triclinic Sn₃Se₂S₄ [P-1, No. 2] / PET-OMat-S+D3(BJ) (machine-learned potential) / E_form: -0.49 eV/atom
trigonal GeGaBiS [P3m1, No. 156] / rev-vdW-DF2 / electronic density of states near the Fermi level (within about 0.4 eV): 0.101 states/eV per atom
monoclinic Sn₃TeSe₃ [P2₁/m, No. 11], neutral Se-on-Sn antisite (next to 4 Se and 2 Te), periodic cell with 28 atoms / GGA-PBEsol / electronic density of states near the Fermi level (within about 0.4 eV): 0.403 states/eV per atom
CuPt-ordered InP₀.₅As₀.₅ / PET-MAD-S 1.6 (machine-learned potential) / E_form: -0.37 eV/atom
monoclinic Sr₂UAg₂S₅ [C2/m, No. 12] / MACE-MPA-0 (machine-learned potential) / Θ_D (elastic): 225.3 K
monoclinic Sr₄TeSeH₄ [P2/m, No. 10] / PET-OMat-S (machine-learned potential) / E_mix (ref. Sr₂TeH₂ and Sr₂SeH₂, both I4/mmm): 10.47 meV/atom
SnPb3GeSi [Cm] / r²SCAN / average distance between Ge and its 4 nearest neighbours: 2.669 Å / average distance between Pb and its 4 nearest neighbours: 2.873 Å
tetragonal ordered AlAs₀.₂Sb₀.₈ [I-4, No. 82], neutral vacant Al site (next to 4 Sb), periodic cell with 40 atoms / DFT-LDA (remark: doubtful: the moment doesn't fit the electron count, so bands are partly filled on this k-mesh) / total spin magnetic moment of the cell: 0.634 μ_B / maximum atom-resolved spin moment: 0.041 μ_B
tetragonal Ti₅Pt₃ [P-4m2, No. 115], Pt-site Au (12-fold site), 1 out of 12 / HSE12 / electronic density of states near the Fermi level (within about 0.4 eV): 0.429 states/eV per atom
tetragonal MgIr₂O₆(001) surface [P4₂/mnm, No. 136], 9.3-Å-thick slab / GGA-PBEsol / computed energy band gap: 0.00 eV
tetragonal YHfGe [P4/nmm, No. 129] / HLE17 / electronic density of states near the Fermi level (within about 0.4 eV): 0.814 states/eV per atom
tetragonal ZrCoSi(100) surface [P4/nmm, No. 129], 16.7-Å-thick slab / r²SCAN+rVV10 / surface energy γ: 2.69 J/m2
Mg2Pd3Sb [C2/m] / GGA-PBEsol / atomic volume: 16.3 Å^3/atom
monoclinic SrAsP₂ [Cm, No. 8] / DFT-LDA / E_form: -0.67 eV/atom
glaserite-type Rb₁.₅Na₀.₅RuO₄, neutral vacant Ru site, 42-atom simulation cell, with respect to the elemental phases / r²SCAN (remark: doubtful) / formation energy: 10.24 eV
tetragonal KLi₂SbSe₄ [I-42m, No. 121] / r²SCAN / computed widest band gap in the vicinity of the Fermi level: 1.657 eV / computed energy separation between the highest filled and lowest empty states: 1.657 eV
monoclinic Ba₂In₂O₅ [C2/c, No. 15], neutral vacant Ba site (site 2 of 2), periodic cell with 36 atoms / r²SCAN+D3(BJ) (remark: doubtful: the moment doesn't fit the electron count, so bands are partly filled on this k-mesh) / total spin magnetic moment of the cell: 1.875 μ_B / maximum atom-resolved spin moment: 0.854 μ_B
monoclinic AcLaTl₂Te₃Se [Pm, No. 6] / DFT-LDA (remark: doubtful: it includes the strain energy of another functional's geometry) / E_mix (ref. AcLaTl₂Se₄ and AcLaTl₂Te₄, both P2/m): 9.843 meV/atom
monoclinic La₃Y₂Se₆ [C2/m, No. 12], Se-site Te (next to 3 Y), 1 out of 18 / r²SCAN+D3(BJ) / a: 7.287 Å / lattice constant b: 4.207 Å / unit-cell parameter c: 20.63 Å / average of the 3 shortest interatomic distances from the doping site: 2.962 Å / volumetric strain based on volume per atom: 1.240 %
Cu2Al5 [I4/mmm], (101) surface, 8.3 Å film / r²SCAN / surface energy γ: 1.27 J/m2
mcbirneyite (Cu₃V₂O₈), Cu-site Mn (4-fold site), 1 out of 6 / HSE / computed widest band gap in the vicinity of the Fermi level: 2.339 eV / computed energy separation between the highest filled and lowest empty states: 0.000 eV / total spin magnetic moment of the cell: 8 μ_B / maximum atom-resolved spin moment: 3.764 μ_B; vs measured: undoped Cu3V2O8 (P-1): band gap 2.18 eV (powder, diffuse reflectance)
In3AlN2As2 [Cm], (010) surface, 3.6 Å film / GGA-PBEsol / conduction band minimum below the vacuum level: 3.81 eV
tetragonal Mg₂Zn₂Al(100) surface [P4/mbm, No. 127], 13.2-Å-thick slab / r²SCAN / nearest-neighbor distance averaged over all atoms: 2.606 Å / geometric slab thickness excluding atomic radii: 11.70 Å / smallest interatomic separation: 2.470 Å
orthorhombic IrPTe(010) surface [Pmn2₁, No. 31], 9.8-Å-thick slab / r²SCAN+rVV10 / electron work function: 4.92 eV